| Compound | Symmetry | Case | Method | Remark | Result | experiment |
|---|---|---|---|---|---|---|
| fcc Ag | - | - | GFN1-xTB (tight binding) | - | average volume per atom 19 Å^3/atom | volume = 17.05 Å³/atom (293 K, diffraction) |
| Zn$_{3}$V | Pm$\bar{3}$m | - | SevenNet-l3i5 (machine-learned potential) | - | VRH shear modulus G 44.08 GPa; aggregate Young's modulus Y (VRH) 118.9 GPa; c$_{11}$ 158.8 GPa; c$_{12}$ 117.4 GPa; c$_{44}$ 72.77 GPa; Poisson's ratio (Voigt–Reuss–Hill average) 0.349 | - |
| Zn$_{2}$PCl | P$\bar{6}$m2 | - | r2SCAN+D3(BJ) | - | near-Fermi-level density of states (DOS, window half-width ≈ 0.2 eV) 0.116 states/eV per atom | - |
| delta-MoN | P6$_{3}$mc | - | PBE+D2 | - | heat of formation -0.6 eV/atom | MoN (phase not stated): formation enthalpy = -17 kcal/mol |
| Sn$_{2}$ZnMgO$_{6}$ | Cm | - | MACE-MPA-0 (machine-learned potential) | - | average volume per atom 13 Å^3/atom | - |
| NaCl-type YAs | - | - | CHGNet 0.3.0 (machine-learned potential) | without LO-TO splitting | highest phonon wavenumber at q = 0 (without LO–TO splitting) 108 cm^-1 | - |
| VInC$_{2}$ | R3m | (11$\bar{2}$0) biaxial strain, ε = +1.5% | PBEsol | - | calculated min. direct gap 1.172 eV | - |
| Hg$_{3}$Cd$_{5}$Te$_{8}$ | Pm | Pm chemical order, 50% hetero-pairs | PET-OMat-S (machine-learned potential) | - | average volume per atom 37 Å^3/atom | - |
| AlInPAs | Pmm2 | - | PBE | - | average volume per atom 25 Å^3/atom | - |
| CdHgSSe | P3m1 | +1.5% uniaxial strain along [11-20], other dimensions held | Stillinger-Weber (force field) | - | strain-induced change in total energy 1.774 meV atom⁻¹; axial stress under uniaxial loading (tensile positive) 1.401 GPa | - |
| AlCuTi$_{2}$ | Cmmm | +3.6% [100] uniaxial strain, lateral dimensions fixed | PBE | - | calculated bandgap energy 0.0 eV | - |
| CrHfN | Cmmm | +2.25% [100]/[001] shear strain | PBEsol | - | near-Fermi-level density of states (DOS, window half-width ≈ 0.2 eV) 0.789 states/eV per atom; spin polarisation in the vicinity of the Fermi level 11.80 %; largest atomic spin magnetic moment 0.808 μ_B | - |